Calculated properties

tetragonal beryllium cadmium oxide (BeCdO2) in I-42d, P = 12 GPa
functional: DFT-PBEsol
static ε_r: 11.2

trigonal gold silver indium antimonide (Au2AgInSb) in P3m1
functional: PET-OMat-S (machine-learned potential)
frequency of the lowest Γ-point optical mode (negative values denote imaginary frequencies): 51.96 1/cm

PNO in Cc
functional: DFT-HSE06
theoretical band gap: 6.72 eV

orthorhombic intermetallic ZrTiW in Imma
functional: PBEsol+DMFT
largest lasting magnetic moment of any d shell in the paramagnetic regime: 0.147 μB
largest instantaneous d-shell magnetic moment: 1.609 μB
mass enhancement factor: 1.068

monoclinic potassium lithium thallium oxide (KLiTl2O2) in Cm
functional: DFT-r2SCAN
average volume per atom: 21.5 Å³ per atom

HgHfN2 in R-3m
functional: PET-OMat-S (machine-learned potential)
remark: without LO-TO splitting
highest optical phonon frequency at Γ: 705 1/cm

triclinic Ag3CuSe6Si2 in P1
functional: DFT-PBEsol
remark: doubtful
mean electronic dielectric constant ε_∞: 10.42
directionally averaged long-wavelength refractive index: 3.228

trigonal ytterbium indium antimonide (YbIn2Sb2) in P-3m1
functional: MACE-MPA-0 (machine-learned potential)
remark: doubtful: the cell is unstable against strain in DFT
stiffness matrix element C11: 22.48 GPa
stiffness matrix element C12: 33.82 GPa
stiffness matrix element C13: 16.79 GPa
stiffness matrix element C33: 25.92 GPa
stiffness matrix element C44: -109.2 GPa

monoclinic barium strontium calcium sulfide (Ba2SrCaS4) in P2/m, +0.75% axial strain in the [100] direction
functional: DFT-HSE06
theoretical E_g^dir: 3.141 eV
energy difference ΔE with respect to the unstrained lattice: 0.337 meV/atom
uniaxial normal stress (compression negative): 0.498 GPa

rhombohedral indium gallium scandium antimonide (InGa5ScSb7) in R3m, lattice parameters set to InGa5AlSb7 values
functional: rev-vdW-DF2
remark: doubtful: the gap is so narrow that the bands may be crossed or inverted
theoretical band gap: 0.02 eV

tetragonal NO2SrTa in I4cm
functional: mBJ
theoretical band gap: 2.83 eV
experiment: NO2SrTa (tetragonal perovskite, I4/mcm): band gap = 2.1 eV (powder, diffuse reflectance)

orthorhombic intermetallic CaRhZn in Imma
functional: DFT-PBEsol
average volume per atom: 17.5 Å³ per atom

In4AlPBi4 in I-4m2
functional: DFT-PBEsol
remark: without LO-TO splitting
highest optical phonon frequency at Γ: 284 1/cm

orthorhombic Al3NbTa2Ti3W3 in Imm2
functional: DFT-r2SCAN
theoretical band gap: 0.00 eV

rhombohedral Ge3Si11 in R3m, uniaxial ε_[1-100] = +2.4%, ε_⊥ = 0
functional: Tersoff (force field)
frequency of the lowest Γ-point optical mode (negative values denote imaginary frequencies): 54.26 1/cm

PbCdSn2Se4 in C2/m
functional: DFT-r2SCAN
unit cell dimension a: 13.95 Å
b-axis length: 4.245 Å
length of lattice vector c: 7.404 Å
mass density: 6.723 g/cm³
nearest-neighbor distance averaged over all atoms: 2.885 Å
angle between the a and c axes of the conventional cell: 100.5 °

zinc-blende InSb in F-43m, -2% uniaxial strain along [110]
functional: HISS
average volume per atom: 34.0 Å³ per atom
experiment: unstrained InSb (F-43m): volume = 33.98 Å³/atom (diffraction)

Sn3Sb2Se6 in P-31m
functional: PET-OMAD-S (machine-learned potential)
Hill-averaged shear modulus G_H: 18.08 GPa
Hill-averaged Young's modulus: 47.48 GPa
stiffness matrix element C11: 54.38 GPa
stiffness matrix element C12: 31.12 GPa
stiffness matrix element C13: 34.01 GPa
stiffness matrix element C33: 83.20 GPa

orthorhombic intermetallic NiAg5 in Cmmm
functional: PET-OMat-S (machine-learned potential)
average volume per atom: 16.6 Å³ per atom

orthorhombic Cu3S2TaTe2 in Cmm2, P = 4 GPa
functional: DFT-HSE06
theoretical E_g^dir: 2.229 eV

rhombohedral AlBN2 in R3m, +1.5% [1-100]/[0001] shear strain
functional: SevenNet-0 (machine-learned potential)
energy difference ΔE with respect to the unstrained lattice: 0.564 meV/atom
shear stress: 1.460 GPa

monoclinic Mg3O8Si2Zn in Cm, +3% axial strain in the [001] direction
functional: DFT-PBEsol
average volume per atom: 8.9 Å³ per atom

tetragonal GeLi2MoN4 in I-4
functional: DD-RSH-CAM
theoretical band gap: 3.45 eV

tetragonal Cd2SSe in I-42d
functional: DFT-PBEsol
E − E(P-4m2): -3.21 meV/atom

tetragonal intermetallic InLa2Zn3Al4 in P-4m2
functional: r2SCAN+SOC
theoretical band gap: 0.00 eV

monoclinic KPSSe in Cc
functional: DFT-PBEsol
enthalpy of formation: -0.62 eV/atom

tetragonal lanthanum copper oxide (LaCuO) in P4/nmm, lattice parameters set to LaAuO values
functional: DFT-PBEsol
frequency of the lowest Γ-point optical mode (negative values denote imaginary frequencies): -60.92 1/cm

orthorhombic Mg2Pb3Se2Te3 in Imm2
functional: DFT-r2SCAN
average volume per atom: 29.5 Å³ per atom

La4TeSe3At4 in Cm
functional: HSE06+D3(BJ)
enthalpy of formation: -1.96 eV/atom

triclinic BaCu2GeS3Se in P1
functional: PET-MAD-S 1.6 (machine-learned potential)
enthalpy of formation: -0.92 eV/atom

orthorhombic cesium rubidium gold bromide (Cs2Rb2AuBr3) in Cmmm
functional: BEEF-vdW
remark: doubtful
CBM effective mass: 0.69 m_e

rhombohedral BiS6Sb2Sc in R3m
functional: rVV10
CBM effective mass: 0.25 m_e